First-principles data

Within MS0, Nb3IrNi2 [P4/mmm] is found to have a volume of 14.5 Å³/atom.

Within PBEsol, Ga2Al4P3As3 [P3m1] is found to have a calculated band gap of 1.11 eV.

Within PET-OMat-S (machine-learned potential), Ta4N3 [I4/mmm] is found to have a lowest optical phonon at the zone centre (negative if imaginary) of 94.75 cm⁻¹.

Within PET-OMAD-S (machine-learned potential), LiCaSeCl [R3m] (remark: without LO-TO splitting) is found to have a highest zone-center phonon frequency of 351 cm-1.

Within r2SCAN, La3GeS2 [P-3m1] is found to have a formation energy of -1.96 eV/atom.

Within LDA, L12 NbZn3 [Pm-3m] is found to have a bulk modulus of 152 GPa.

Within PBEsol, Al7PSb6 [I-4m2] (remark: doubtful) is found to have a mean electronic relative permittivity of 11.60 and a long-wavelength refractive index (mean over directions) of 3.406.

Within PBEsol+DMFT, VTaC [P2_1/m] is found to have a calculated band gap of 0.00 eV.

disodium acetylide [Immm] was studied in r2SCAN, where its formation energy equals 0.05 eV/atom. In the lab, Na2C2 (I41/acd) shows a formation enthalpy of 17.18 kJ/mol (298 K).

Within r2SCAN, TiSi3C4 [P-4m2] is found to have a hole mass (harmonic mean over directions) of 0.639 m_e.

Within HSE06+BSE, NaLiCdTiO4 [I-4] is found to have a binding energy of the lowest direct exciton of 0.748 eV, an energy of the lowest bright exciton of 4.476 eV and a refractive index at 589 nm with excitons of 1.990.

Within BEEF-vdW, NiPtPd8Bi2 [C2/m] is found to have a density of states within about 0.4 eV of the Fermi level of 0.947 states/eV per atom and an energy of mixing from PtPd4Bi and NiPd4Bi in the C2/m structure of -0.632 meV/atom.

beta-elemental tin [I4_1/amd] (-0.5% [001] uniaxial strain) was studied in PBEsol, where its volume equals 26.8 Å³/atom. In the lab, unstrained Sn (I41/amd) shows a volume of 27.05 Å³/atom (diffraction).

Within PBEsol, CaMg2NP [P4/mmm] is found to have an elastic Debye temperature of 657.9 K.

CaPd2Ge2 [I4/mmm] was studied in r²SCAN-L, where its density of states within about 0.2 eV of the Fermi level equals 0.538 states/eV per atom.

Within r2SCAN, TiSiC2 [P6_3mc] (pressure: 20 GPa) is found to have a lattice constant a of 3.151 Å, a lattice constant c of 9.936 Å, a density of 3.886 g/cm³, a mean distance to the nearest neighbour of 1.862 Å, a shortest distance from Si to its first shell of neighbours of 1.824 Å and a longest distance from Si to its first shell of neighbours of 1.882 Å.

NaCuC2 [P4/mmm] (-2% (110) biaxial strain) was studied in r²SCAN+D4 (remark: doubtful), where its mean electronic relative permittivity equals 4.853 and its long-wavelength refractive index (mean over directions) equals 2.203.

RhGe2 [Fm-3m] was studied in OFR2, where its volume equals 16.9 Å³/atom.

Within PBEsol, KPbSb [P4/nmm] is found to have a volume of 37.8 Å³/atom.

GdRu2 [Fd-3m] (at the lattice parameters of GdFe2) was studied in PBEsol+U, where its net magnetic moment equals 0.00 μB/atom. Experiment gives unstrained GdRu2 (MgZn2 type, P63/mmc) a saturation moment per atom of 2.1 μB (0 K).

ZnAlAsS [R3m] was studied in MACE-MPA-0 (machine-learned potential), where its lowest optical phonon at the zone centre (negative if imaginary) equals 77.49 cm⁻¹.

SrCaLi [P4/nmm] was studied in r²SCAN+D3(BJ) (remark: doubtful), where its density of states within about 0.2 eV of the Fermi level equals 0.970 states/eV per atom.

Sr2MgS3 [P-3m1] was studied in rev-vdW-DF2, where its bulk modulus equals 58 GPa.

CoNi2Ru [I4/mmm] was studied in SevenNet-0 (machine-learned potential), where its transverse speed of sound in a polycrystal equals 2.495 km/s and its elastic Debye temperature equals 369.6 K.